Simulation summary

compound & space group & system & observed & method & result \\
\hline
Hf7N7Te3 & P-3, trigonal & - & - & DFT (r2SCAN) & D_calc 10.12 g/cm3; atomisation energy per atom 6.61 eV per atom; D(EF) 0.142 per eV per atom \\
Ca7CuAl17Se32 & P1, triclinic & neutral Al-site vacancy, Al-rich & - & DFT (r2SCAN) & defect formation enthalpy ΔHf 0.00 eV \\
Rb4MgW2O6F6 & R-3m, rhombohedral & - & - & derived from HSE06, and from the study of self-trapping (r2SCAN, with the carrier's self-interaction removed), with any spin-orbit correction & calculated electron polaron level relative to the valence band maximum, with any spin-orbit correction to Eg 3.43 eV \\
CdI2-type ZrTe2 & - & - & formation enthalpy = -294.1 kJ/mol (powder, 298.15 K, fluorine combustion calorimetry) & DFT (r2SCAN) & ΔHf -1.07 eV per atom \\
TiGe & Pnma, orthorhombic & - & - & DFT (r2SCAN) & average volume per atom 16.0 A^3/atom \\
AgMg3Te4 & P-43m & - & - & DFT (r2SCAN) & average volume per atom 33.4 A^3/atom \\
(100)-oriented orthorhombic LaInO3 surface & Pnma, orthorhombic & - & - & DFT (r2SCAN) & surface energy γ 1.16 J m⁻² \\
(110)-oriented chalcopyrite MgSnAs2 surface & - & - & - & RPBE & RPBE molecular adsorption energy of CO2 -0.14 eV \\